Simulation summary

Task: estimate the PBEsol result for hexagonal perovskite barium nickel trioxide (+0.75% biaxial strain in the (10-10) plane).
Answer: cell volume per atom 13.0 Å³/atom
Measurements on unstrained BaNiO3 (P63/mmc) find a volume of 13.20 Å³/atom (diffraction).

Q: What does HISS give for kesterite copper zinc tin selenide (space group I4̄)?
A: The cell volume per atom is 23.1 Å³/atom.
Experiment gives Cu2ZnSnSe4 (I-42m) a volume of 22.93 Å³/atom (diffraction).

Q: What does TM give for VTaGe₄ (space group C2/m) (at 20 GPa) (remark: doubtful: the cell isn't fully relaxed)?
A: The cell volume per atom is 13.7 Å³/atom.

Task: estimate the PBEsol result for K₂LiP (space group R3m).
Answer: E_form -0.32 eV/atom

Task: estimate the PBEsol result for hcp elemental ruthenium (space group P6₃/mmc) (+2% uniaxial strain along [1-100], other dimensions held) (remark: without LO-TO splitting).
Answer: top zone-centre optical mode 257 cm^-1

Task: estimate the PBEsol result for Cu₂Ag₅ (space group C2/m) (on the lattice of Pt2Ag5) (remark: without LO-TO splitting).
Answer: top zone-centre optical mode 164 cm^-1

Q: What does PBEsol give for HfVWSi₆ (space group Fmm2)?
A: The E_form is -0.44 eV/atom.

Task: estimate the r2SCAN result for ordered Sc₀.₅Al₀.₅N (space group R3̄m) (at 7.5 GPa).
Answer: theoretical electronic band gap 1.09 eV

Q: What does r2SCAN give for ordered Sn₁.₅Si₀.₅C₃ (space group R3m)?
A: The DOS within ~0.2 eV of EF is 0.077 states/eV per atom.

Q: What does rSCAN give for scandium monoselenide (space group P6₃mc)?
A: The theoretical electronic band gap is 0.00 eV.

Task: estimate the PBEsol result for MgAgInSn (space group Cm).
Answer: lowest zone-centre optic mode frequency (negative when imaginary) 72.38 cm^-1

Q: What does HSE06 give for NbTiN (space group P4/nmm)?
A: The DOS within ~0.2 eV of EF is 0.318 states/eV per atom.

Q: What does rev-vdW-DF2 give for MoSTe (space group R3m) (+1% biaxial strain in the (0001) plane)?
A: The cell volume per atom is 21.4 Å³/atom.

Task: estimate the r2SCAN+SOC result for Hf2CS MAX phase (space group P63/mmc).
Answer: theoretical electronic band gap 0.00 eV

Task: estimate the PBEsol result for Rb₂HfIBr₅ (space group I4mm) (+1.5% shear strain between [110] and [001]) (remark: without LO-TO splitting).
Answer: top zone-centre optical mode 198 cm^-1

Q: What does PBEsol+DMFT give for body-centered cubic vanadium metal?
A: The highest long-lived on-site d-electron moment in the paramagnetic (PM) phase is 0.336 μB, the highest instantaneous on-site magnetic moment of the d electrons is 1.929 μB and the quasiparticle mass enhancement is 1.353.

Q: What does r2SCAN+rVV10 give for In₂GaSe₃ (space group C2/m)?
A: The CBM effective mass is 0.20 m0.

Q: What does PET-OMAD-S (machine-learned potential) give for Y₄Cu₂LiAgC₂ (space group I4/mmm)?
A: The cell volume per atom is 18.4 Å³/atom.

Task: estimate the SevenNet-0 (machine-learned potential) result for K₂MgBr₂I₂ (space group I4/mmm).
Answer: c44 1.60 GPa, maximum zone-centre vibrational frequency of the computational cell 186.2 cm^-1, ν (Hill average) 0.378, polycrystalline longitudinal elastic wave velocity vl 2.684 km/s, polycrystalline transverse sound velocity 1.188 km/s and elastic Debye temperature θD 120.2 K

Task: estimate the DD-RSH-CAM result for In₄HfO₈ (space group C2/m).
Answer: theoretical electronic band gap 4.55 eV

Q: What does Stillinger-Weber (force field) give for Cd₅SSe₃Te (space group R3m) (remark: without LO-TO splitting)?
A: The top zone-centre optical mode is 351 cm^-1.

Task: estimate the r2SCAN result for MgSc₂Ir (space group P4/mmm) (on the lattice of MgSc2Ni).
Answer: electron-phonon resistivity at 300 K 39.4 μΩ-cm

Task: estimate the G0W0+BSE result for Mg6SO3Se2 (space group P1) (at 3 GPa).
Answer: index of refraction at 589 nm (excitons included) 2.138

Q: What does PET-MAD-S 1.6 (machine-learned potential) give for Ti₃Mo₃PdAl (space group R3)?
A: The c44 is 91.13 GPa, the ν (Hill average) is 0.289, the polycrystalline longitudinal elastic wave velocity vl is 6.107 km/s, the polycrystalline transverse sound velocity is 3.325 km/s and the elastic Debye temperature θD is 443.1 K.